delafossite InAgO2 (R-3m, No. 166), P-on-O substitution (P_O), 1/14 substitution by SevenNet-l3i5 (machine-learned potential) → substitutional energy 3.3 eV
ordered Sn0.3Si0.7 (R3m, No. 160), Bi-on-Sn substitution (Bi_Sn) (site 2 of 3), 1/12 substitution by GGA-PBEsol → a 4.097 Å, cell length c 49.95 Å, mean distance between the dopant and its 4 nearest neighbours 2.675 Å, change in average atomic volume 0.796 %
Tc (Fm-3m) by GGA-PBE → calculated bandgap energy 0.0 eV; vs experiment: Tc (P63/mmc): band gap 0 eV (a metal, no gap)
VTa2C3 (I4/mmm, No. 139) by GGA-PBEsol → mean atomic volume 10 Å3/atom
tetragonal WSi2 (I4/mmm, No. 139), (001) facet, 15.7 Å thick film by GGA-PBE → work function φ 4.5 eV; vs experiment: WSi2 (I4/mmm): work function 4.7 eV (approximate mid-value of reported values)
BiY2LaSe4 (P4/mmm, No. 123) by GGA-PBE (remark: doubtful: the cell and its end members may not have kept one structure) → LaY3Se4–LaBi3Se4 mixing energy (Pm-3m endmembers as reference) 45.26 meV per atom
quartz-type GeO2, (0001) facet, 5.8 Å thick film by HSE06 → calculated Eg^dir 3.500 eV; vs experiment: bulk GeO2 (hexagonal, quartz type, P3121): band gap 6.6 eV
WTa2 (Fmmm, No. 69), (100) facet, 6.4 Å thick film by LDA (remark: doubtful: it includes the strain energy of another functional's geometry) → E_surf 3.9 J m⁻²
stannite-type HgCu2SiTe4, neutral antisite Si on the Cu sublattice (Si_Cu), supercell size: 32 atoms by GGA-PBE → mean outward relaxation of the nearest neighbours around the defect 0.176 Å, maximum displacement of a host atom from its unrelaxed position 0.625 Å
NaLiAl2O4 (C2/m), neutral O vacancy (6-fold site), 32-atom cell, from the pure elements by GGA-PBE (remark: doubtful: it includes the strain energy of another functional's geometry) → ΔEf 6.7 eV
NiCrTe2 (Imm2, No. 44), (010) facet, 5.7 Å thick film by GGA-PBE → E_surf 0.8 J m⁻²
AsTaO4 (Pc) by HSE06@PBE → calculated bandgap energy 4.1 eV